{"formula": "Ca3Ir2Ge3", "sg": "No. 63", "xc": "r2SCAN", "calculated E_gap [eV]": 0.0}
{"formula": "BaAl2SiS6", "sg": "No. 1", "xc": "HSE06", "calculated E_gap [eV]": 3.9}
{"formula": "BaSF", "sg": "No. 12", "experimental value": "band gap 2.7 eV (optical reflectance)", "xc": "HSE06", "calculated E_gap [eV]": 3.6}
{"formula": "chalcopyrite-type CuPN2", "xc": "r2SCAN+rVV10", "calculated E_gap [eV]": 2.1}
{"formula": "VO(SeO3)", "sg": "No. 14", "xc": "HSE06", "calculated E_gap [eV]": 3.5}
{"formula": "CaCN2", "sg": "R-3m", "xc": "r2SCAN", "calculated E_gap [eV]": 4.0}
{"formula": "Ti6TlSb", "sg": "No. 38", "xc": "r2SCAN", "calculated E_gap [eV]": 0.0}
{"formula": "RbSrBr3", "sg": "No. 74", "xc": "r2SCAN+rVV10", "calculated E_gap [eV]": 5.0}